CuAl2S4 [Fd-3m] was studied in r2SCAN meta-GGA (remark: the magnetic order is undecided), where its magnetic moment per atom equals 0.00 μB/atom.
Within r2SCAN meta-GGA, an Ag5 Na2 Zn5(001) slab [No. 47] is found to have a r2SCAN E_ads(NH3, molecular) of -0.50 eV.
Within rev-vdW-DF2, CdI2-type GeI2 [P-3m1] is found to have a crystal density of 5.06 g/cm3 and a formation energy with respect to competing phases of -135 meV atom⁻¹.
Within r²SCAN+rVV10, the (111) surface of Zr3Ge [P42/n] is found to have a surface energy of 2.08 J/m².
Within r²SCAN, under hydrostatic pressure, HfGeO4 [I41/a] is found to have a bulk modulus from hydrostatic compression of 235 GPa.
Ga3 Ni4 Si1 [No. 146] was studied in r2SCAN meta-GGA (remark: −0.12 eV on another face), where its r²SCAN ΔE_ads(H) equals -0.56 eV.
an Au5 Nd2 Zn5(111) slab [No. 47] was studied in r2SCAN meta-GGA, where its surface energy equals 1.14 J/m².
In experiments on CdTiO3 (R-3), the density is 5.8 g/cm³ (ilmenite). ilmenite CdTiO3 [R-3] was studied in r²SCAN+rVV10, where its crystal density equals 5.91 g/cm3, its formation energy with respect to competing phases equals -31 meV atom⁻¹ and its E_coh per atom equals 5.56 eV per atom.
Within a calculation of Ce³⁺'s light (r²SCAN+U ΔSCF and a learned potential's force constants), Br8 K2 Sr3 [No. 5] is found to have a width of each of the two Ce³⁺ emission bands at 300 K of 140 meV.
Within r2SCAN meta-GGA, Cd1 Cu4 S8 Sn2 Zn1 [No. 111] is found to have a formation energy from the elements of -0.55 eV per atom.
Within r2SCAN meta-GGA, a Heusler Ni2ZrIn(331) slab (treated as non-magnetic) is found to have an electron work function of 3.76 eV.
a Ca3 Cd3 Ga8(123) slab [No. 71] was studied in r2SCAN meta-GGA, where its electron work function equals 3.90 eV.
The (001) surface of CrB-type YGe [Cmcm] was studied in r2SCAN meta-GGA, where its electron work function equals 3.18 eV.
Within r2SCAN meta-GGA, Ge3 Hf3 Ta2 [No. 193] is found to have a formation energy from the elements of -0.67 eV per atom.
Ge7 Pb1 [No. 215] was studied in DFT-LDA, where its elastic shear modulus equals 37 GPa and its Young modulus equals 93 GPa.
an Ir1 Si1 Zr1(010) slab [No. 62] (slab: large) was studied in BEEF-vdW, on RPBE's structures, where its H adsorption energy (BEEF-vdW) equals -0.77 eV.